## NiCuF6 (space group R-3, rhombohedral)
r2SCAN+U results
volume per atom: 11.2 Å^3/atom

## Y2TiMoO8 (space group I-4)
r²SCAN results
volume per atom: 12.1 Å^3/atom

## Cr4ZnAgS8 (space group F-43m, cubic)
r²SCAN results
volume per atom: 18.3 Å^3/atom

## CdSb2O6 (space group P-31m)
r²SCAN results
volume per atom: 12.8 Å^3/atom

## SrCu2O2 (space group I41/amd)
r²SCAN results
volume per atom: 14.6 Å^3/atom

## Yb3Ge5 (space group P-62m, hexagonal)
r²SCAN results
volume per atom: 21.4 Å^3/atom

## InS (space group R3m)
r2SCAN+rVV10 results
volume per atom: 23.2 Å^3/atom
measured: InS (Pnnm): volume 23.29 Å³/atom (diffraction)

## NbCu2SmSr2O8 (space group I4/mcm, tetragonal)
r²SCAN results
volume per atom: 12.4 Å^3/atom

## FeSrP2O7 (space group P2_1/c, monoclinic)
r2SCAN+U results
volume per atom: 12.9 Å^3/atom

## NbV2O6 (space group P1)
r2SCAN+U results
volume per atom: 11.4 Å^3/atom

## aluminum vanadate (space group C2/m, monoclinic)
r²SCAN results
volume per atom: 10.6 Å^3/atom

## KV(HPO3)2 (space group Cmc21)
r2SCAN+U results
volume per atom: 12.6 Å^3/atom

## NiMgLa2O6 (space group R-3, rhombohedral)
r2SCAN+U results
volume per atom: 11.4 Å^3/atom

## barium hexafluororhodate(IV) (space group Fm-3m, cubic)
r²SCAN results
volume per atom: 22.6 Å^3/atom

## V2O3F (space group Imma, orthorhombic)
r2SCAN+U results
volume per atom: 10.5 Å^3/atom

## Lu4Zr3O12 (space group P-1)
r²SCAN results
volume per atom: 12.7 Å^3/atom

## BaAu2(SO4)4 (space group C2/m)
r²SCAN results
volume per atom: 16.5 Å^3/atom

## Mn2BaF6 (space group P-31m, trigonal)
r2SCAN+U results
volume per atom: 16.7 Å^3/atom

## BeZnO2 (space group I-42d, tetragonal)
r²SCAN results
volume per atom: 9.0 Å^3/atom

## silver chromium diselenide (space group R3m, rhombohedral)
r²SCAN results
volume per atom: 20.0 Å^3/atom
measured: volume 20.74 Å³/atom (300 K, diffraction)

## Ag3SiF7 (space group Cm)
r²SCAN results
volume per atom: 12.9 Å^3/atom

## Mo3S4 (space group R-3, rhombohedral)
r²SCAN results
volume per atom: 19.3 Å^3/atom
measured: volume 18.99 Å³/atom (diffraction)

## Pb2OF2 (space group P4_2/nmc, tetragonal)
r²SCAN results
volume per atom: 19.2 Å^3/atom
measured: volume 19.02 Å³/atom (diffraction)

## Sc3Te2S2 (space group C2/m, monoclinic)
r²SCAN results
volume per atom: 23.8 Å^3/atom

## spinel cadmium indate
r²SCAN results
volume per atom: 13.9 Å^3/atom
measured: volume 13.75 Å³/atom (diffraction)

## hexagonal Na3P (space group P63/mmc)
r²SCAN results
volume per atom: 23.1 Å^3/atom
measured: volume 23.32 Å³/atom (165 K, diffraction)

## Ir2ZnS4 (space group Fd-3m, cubic)
r²SCAN results
volume per atom: 17.8 Å^3/atom

## BaUSi2O8 (space group Cmcm)
r²SCAN results
volume per atom: 14.9 Å^3/atom

## Ho2SiO5 (space group P21/c)
r²SCAN results
volume per atom: 12.3 Å^3/atom
measured: volume 12.47 Å³/atom (diffraction)

## Pd3Te2 (space group Cmcm)
r²SCAN results
volume per atom: 19.8 Å^3/atom

## Mn2Cu3Sr4O4S4 (space group Ibam, orthorhombic)
r²SCAN results
volume per atom: 16.1 Å^3/atom

## SrCrO4 (space group I41/a)
r²SCAN results
volume per atom: 13.8 Å^3/atom
measured: SrCrO4 (P21/c): volume 14.26 Å³/atom (diffraction)